Nb4Pd3P8 in P-4m2, at a pressure of 6 GPa; SevenNet-0 (machine-learned potential); volume per atom 15.1 Å3/atom
Re3B in Cmcm; PET-OMAD-S (machine-learned potential); volume per atom 12.2 Å3/atom [measured: volume 12.21 Å³/atom (diffraction)]
rock-salt CaO, at a pressure of 8 GPa; PW91; volume per atom 13.2 Å3/atom [measured: CaO (Fm-3m) at ambient pressure: volume 13.94 Å³/atom (298 K, diffraction)]
Ti2InC in P6_3/mmc, -0.75% isotropic strain within the (11-20) plane; PET-OMAD-S (machine-learned potential); volume per atom 14.5 Å3/atom